crystal  symmetry  system  method  remark  result  experiment
NbW  Cmmm  -  PBEsol  -  volume 16.4 Å³ per atom  -
ordered PbSe0.5Te0.5  P3m1  -  PBEsol0  -  calculated band gap 1.98 eV  PbSe0.5Te0.5 (alloy, Fm-3m): band gap 0.3 eV (300 K, optical gap)
Pb2GeSiO8  Cmm2  -  r2SCAN  -  bulk modulus 192 GPa  -
SiCl3  C2/m  +2.25% shear, axes [010] and [100]  rev-vdW-DF2  -  lowest optical phonon at the zone centre (negative if imaginary) 27.28 cm⁻¹  -
Cd2CuO2Cl2  I4/mmm  -  PBE  -  density of states within about 0.2 eV of the Fermi level 0.170 states/eV per atom  -
ordered In0.5Ga0.5P  Cm  +1.5% [100] uniaxial strain, lateral dimensions fixed  PBE  -  calculated band gap 0.61 eV  unstrained In0.5Ga0.5P (alloy, F-43m): band gap 1.9 eV (298 K, direct, disordered, lattice-matched to GaAs, spectroscopic ellipsometry)
HfVO4  Pc  FM  PBEsol  -  density of states within about 0.4 eV of the Fermi level 0.348 states/eV per atom; spin polarisation near the Fermi level 97.24 %; largest spin moment on one atom 0.752 μB  -
Si2CSn  Pmm2  -  PBE  -  longest distance from C to its first shell of neighbours 1.916 Å  -
BaSrZr2O6  Amm2  +0.5% uniaxial strain along [001]  HSE06@PBE  -  calculated smallest direct gap 5.450 eV  -
ZrCu  P4/nmm  -  PET-OMat-S (machine-learned potential)  -  energy of formation -0.14 eV per atom  -
TiMo3CN3  P3m1  +1.12% shear, axes [1-100] and [0001]  MS2  -  calculated band gap 0.00 eV  -
PbMgSSe  Amm2  -  LDA  -  energy of formation -0.71 eV per atom  -
Sr2TiMnO6  Fm-3m  +1.8% shear, axes [001] and [110]  MACE-MPA-0+D3(BJ) (machine-learned potential)  -  energy relative to the unstrained cell 1.162 meV/atom; shear stress 1.783 GPa  -
CdPSe3  R-3  -  HSE06@PBE  -  calculated smallest direct gap 2.335 eV  -
IrCoSi2  Pmc21  -  PET-OMat-S (machine-learned potential)  -  shear modulus (Hill average) 101.0 GPa; Young's modulus (Hill average) 259.7 GPa; Poisson's ratio (Hill average) 0.285; longitudinal speed of sound in a polycrystal 5.843 km/s; transverse speed of sound in a polycrystal 3.203 km/s; elastic Debye temperature 452.7 K  -
C1b MnPtSb  -  -  PBEsol  -  volume 19.3 Å³ per atom  volume 19.86 Å³/atom (diffraction)
vacancy-ordered double perovskite Cs2SnBr6  Fm-3m  -  r²SCAN+SOC  -  shear modulus (Hill average) 6.34 GPa; Young's modulus (Hill average) 16.01 GPa; elastic constant C11 17.16 GPa; elastic constant C12 8.28 GPa; elastic constant C44 8.05 GPa  -
WMoGeSi3  Amm2  +1% biaxial strain parallel to (100)  PBEsol  -  lattice constant a 4.546 Å; lattice constant b 4.607 Å; lattice constant c 7.987 Å; density 8.669 g/cm³; mean distance to the nearest neighbour 2.613 Å; shortest distance from Si to its first shell of neighbours 2.599 Å  -
ordered Ti0.5Zr0.5Te2  P2/m  -  SCAN  doubtful: it includes the strain energy of another functional's geometry  energy of formation -0.85 eV per atom  -
Cu2TlS2  I4/mmm  -  rev-vdW-DF2  -  density of states within about 0.2 eV of the Fermi level 0.579 states/eV per atom  -
fct PtFe  -  -  PBE  without LO-TO splitting  top optical phonon 226 cm⁻¹  -
VMoN2  P6_3/mmc  -  PBE  -  lattice constant a 2.795 Å; lattice constant c 11.05 Å; density 7.772 g/cm³; mean distance to the nearest neighbour 2.096 Å; shortest distance from V to its first shell of neighbours 2.066 Å; longest distance from V to its first shell of neighbours 2.066 Å  -
RbMnTe2  I-4m2  -1.5% biaxial strain parallel to (001)  PBEsol  -  lattice constant a 4.255 Å; lattice constant c 14.57 Å; density 4.981 g/cm³; mean distance to the nearest neighbour 2.870 Å; shortest distance from Te to its first shell of neighbours 2.592 Å; longest distance from Te to its first shell of neighbours 2.592 Å  unstrained RbMnTe2 (I-4m2): a = 4.539, c = 15.055 Å (single crystal, single-crystal X-ray diffraction)
HfSe2  P2_1/c  +1% biaxial strain parallel to (100)  PBE  -  energy relative to the unstrained cell 2.120 meV/atom; mean in-plane stress, positive in tension 1.423 GPa  -